Calculated properties

As measured, S (R-3) at ambient pressure has a volume of 23.56 Å³/atom (183 K, diffraction).
Q: What does HSE06+D3 give for elemental sulfur (R-3, no. 148) (at 1.5 GPa)?
A: The atomic volume is 22 Å³/atom.